[HSE06] LiMgOF (P-6m2): calculated VBM–CBM gap = 6.22 eV
[HSE06] BaBi2Se4 (R-3m): calculated VBM–CBM gap = 1.13 eV
[r2SCAN] CuHgZn2InS5 (P1): calculated VBM–CBM gap = 0.68 eV
[HSE06] LaYCu6Ga4Rh4O24 (P23): calculated VBM–CBM gap = 1.19 eV
[GW (G0W0@r2SCAN)] BeB2C2 (P-3m1): calculated VBM–CBM gap = 2.26 eV
[HSE06] SrLa5ZnW2O13Cl5 (P-1): calculated VBM–CBM gap = 4.36 eV
[r2SCAN] ilmenite-type TiSnO3: calculated VBM–CBM gap = 1.50 eV; vs expt.: band gap 1.82 eV (powder, diffuse reflectance)
[HSE06] ordered BaThSb0.5As1.5 (R-3m): calculated VBM–CBM gap = 0.44 eV
[HSE06] Ba2PbGe2O7 (P-1): calculated VBM–CBM gap = 4.68 eV
[HSE06] Chevrel-phase Mo3Se4: calculated VBM–CBM gap = 0.00 eV; vs expt.: band gap 0 eV (Chevrel phase, a metal, no gap)
[r2SCAN] NiGa2 (Immm): calculated VBM–CBM gap = 0.00 eV
[HSE06] Mg2Ge3O8 (R-3m): calculated VBM–CBM gap = 5.32 eV
[HSE06] MgAlBO4 (P21/m): calculated VBM–CBM gap = 6.97 eV
[HSE06] CaFe3Ti4O12 (Im-3): calculated VBM–CBM gap = 2.17 eV
[r2SCAN] Zn3Ga6Ge3As4P8 (C2): calculated VBM–CBM gap = 1.40 eV
[HSE06] Mn11ScGe11O33(BO3) (P1): calculated VBM–CBM gap = 2.81 eV
[HSE06] tellurantimony (antimony tritelluride): calculated VBM–CBM gap = 0.48 eV; vs expt.: band gap 0.3 eV (tetradymite, 298 K)
[r2SCAN+rVV10] Zn5In2Sn5N12 (Cm): calculated VBM–CBM gap = 0.00 eV
[r2SCAN] K4Ce3O7(O2) (Cm): calculated VBM–CBM gap = 1.90 eV
[HSE06] SrBe4SnO7 (P63mc): calculated VBM–CBM gap = 6.28 eV
[G0W0 with spin-orbit coupling] YBiO3 (P4/nmm): calculated VBM–CBM gap = 1.50 eV; vs expt.: YBiO3 (defective fluorite-type cubic, Fm-3m): smallest direct gap 3.6 eV (film, spectroscopic ellipsometry and optical transmission)
[r2SCAN+rVV10] SrScSb (P4/nmm): calculated VBM–CBM gap = 0.00 eV
[HSE06] Ca8PdGe11O32 (C2/m): calculated VBM–CBM gap = 4.39 eV
[DD-r2SCANH with spin-orbit coupling] ordered Na2CuSb0.5P0.5 (Amm2): calculated VBM–CBM gap = 1.29 eV